1. rhombohedral Bi1 S3 Sb1 [R3m, no. 160]: PBE+D3(BJ) elastic constant C33 40.62 GPa, elastic constant C44 24.16 GPa
2. hexagonal Al1 Sb1 [P6$_3$/mmc, no. 194]: PET-OMAD-S (machine-learned potential) volume 23.1 Å³ per atom; vs experiment: Al1 Sb1 (F-43m): volume = 28.86 Å³/atom (diffraction)